Computed values

As measured, CdTe (F-43m) has a highest zone-centre phonon of 141 cm⁻¹ (Raman scattering). cadmium telluride (CdTe) (P3m1) was studied in DFT (PBEsol) (remark: without LO-TO splitting), where its highest optical phonon frequency at Γ equals 162 cm-1. PbTi$_{2}$O$_{5}$ (Pmmn) (at a pressure of 3 GPa) was studied in r2SCAN meta-GGA, where its mean atomic volume equals 12 A^3/atom. Within HSE06 hybrid DFT, SnSi4 (Imm2) is found to have a calculated band-gap energy of 0.8 eV. Within AM05, CaMgRh$_{2}$C$_{2}$ (Fmmm) is found to have a DOS within ~0.4 eV of E$_{F}$ of 0.394 states/eV per atom. CoCu$_{3}$ (R-3m) (constrained to the CoPt$_{3}$ lattice) was studied in OFR2, where its calculated band-gap energy equals 0.0 eV. Within PET-OMat-S (machine-learned potential), MgAs$_{2}$ (I4$_{1}$22) is found to have an incompressibility of 36 GPa. Within PBEsol+D3(BJ), RbMgInBr$_{6}$ (P312) is found to have a ΔH$_{f}$ of -1.5 eV per atom. Within optB86b-vdW, Mg$_{2}$Y$_{3}$Lu (P4/mmm) (remark: doubtful: it includes the strain energy of another functional's geometry) is found to have a ΔH$_{f}$ of 0.0 eV per atom. Within GAM, silver gallium diselenide (AgGaSe$_{2}$) (P-4m2) is found to have an energy relative to the I-42d phase of 36.73 meV atom⁻¹. NbIrLi (P-62m) (on the lattice of NbIrZn) was studied in vdW-DF-C09 (remark: doubtful), where its DOS within ~0.2 eV of E$_{F}$ equals 0.823 states/eV per atom. BaCu3O4 (Cmmm) was studied in HSE06+BSE, where its E$_{B}$ of the lowest-lying direct exciton equals 0.809 eV and its energy of the lowest optically active exciton equals 2.818 eV. Within PBEsol+DMFT, TaNb$_{2}$AlB$_{8}$ (P6/mmm) is found to have a largest paramagnetic-state d-shell local moment at long times of 0.117 μ_B, a maximum instantaneous local moment of a d shell of 1.677 μ_B and a QP mass enhancement of 1.046. ordered Al$_{0.5}$In$_{0.5}$Sc (P4/mmm) was studied in LAK (remark: doubtful: it includes the strain energy of another functional's geometry), where its ΔH$_{f}$ equals -0.4 eV per atom. Within MACE-MPA-0 (machine-learned potential), NbFeNiSi$_{2}$ (I-4m2) (constrained to the ZrFeNiSi$_{2}$ lattice) is found to have a lowest zone-center optical phonon frequency (negative if imaginary) of 65.79 cm-1. Cs$_{2}$ZnF$_{5}$ (P4/mmm) (biaxial ε$_{∥}$ = -2%, (001) plane) was studied in MACE-MPA-0 (machine-learned potential) (remark: without LO-TO splitting), where its highest optical phonon frequency at Γ equals 454 cm-1. ordered TiPdGe$_{0.5}$Si$_{0.5}$ (R3m) (+2.4% biaxial strain in (0001), no Poisson relaxation) was studied in r2SCAN meta-GGA (remark: without LO-TO splitting), where its highest optical phonon frequency at Γ equals 304 cm-1. Cs$_{2}$KZrOF$_{5}$ (I4mm) was studied in DFT (PBEsol) (remark: without LO-TO splitting), where its highest optical phonon frequency at Γ equals 751 cm-1. Within DFT (PBEsol), BaCdO$_{2}$ (R-3m) is found to have a Hill-averaged Poisson ratio of 0.425 and a longitudinal sound speed in the polycrystalline material of 4.112 km/s. SiSSe (Ima2) (at 8 GPa) was studied in r²SCAN+D3(BJ), where its calculated direct band gap equals 2.505 eV. Within HSE06 hybrid DFT, LaSc$_{2}$NO$_{2}$ (P-3m1) is found to have a calculated band-gap energy of 0.0 eV. Within AM05, ScPdNi$_{4}$ (F-43m) is found to have a ΔH$_{f}$ of -0.4 eV per atom. Within PBEsol+DMFT, MnRh2Ga (Fm-3m) (-1.5% uniaxial strain along [001]) is found to have a calculated band-gap energy of 0.0 eV. InAl4As2Sb3 (Cm) (-1% uniaxial strain along [010]) was studied in HSE06 hybrid DFT, where its calculated direct band gap equals 1.526 eV, its strain energy E$_{s}$ equals 0.779 meV atom⁻¹ and its uniaxial stress (tension positive) equals -0.911 GPa. Within r²SCAN+rVV10, ScHfSn (P4/nmm) is found to have a DOS within ~0.2 eV of E$_{F}$ of 0.564 states/eV per atom.